First-principles data

AlSiTe<sub>3</sub> in C2/m was studied in DD-r²SCANH, where its theoretical energy band gap equals 1.86 eV.
fluorite-type PtAl2 in Fm-3m (+1.12% shear strain between [001] and [110]) was studied in mBEEF, where its theoretical energy band gap equals 0.00 eV. Measurements on unstrained PtAl2 (Fm-3m) find a band gap of 0 eV (a metal, no gap).
TaPt2Ag in I4/mmm was studied in HSEsol, where its theoretical energy band gap equals 0.00 eV.
Within DFT (LDA), CrIr in P4/mmm is found to have a theoretical energy band gap of 0.00 eV.
4H-stannic sulfide in P6<sub>3</sub>mc was studied in r²SCAN+D3(BJ), where its theoretical energy band gap equals 1.59 eV. As measured, SnS2 (P63mc) has a band gap of 2.22 eV (4-layer polytype, optical absorption).
Within HSEsol, HfTaNi<sub>4</sub>Si<sub>4</sub> in Cmmm is found to have a theoretical energy band gap of 0.00 eV.
Within DFT-HSE06, HgCdC4N4S4 in I-4 (on the lattice of HgZnC4N4S4) is found to have a theoretical energy band gap of 3.73 eV. When unstrained HgCdC4N4S4 (I-4) is measured, the band gap is 3.27 eV.
Within rVV10, Hf<sub>2</sub>Co in I4/mcm is found to have a theoretical energy band gap of 0.00 eV. As measured, Hf2Co (E9_3, Fd-3m) has a band gap of 0 eV (a metal, no gap).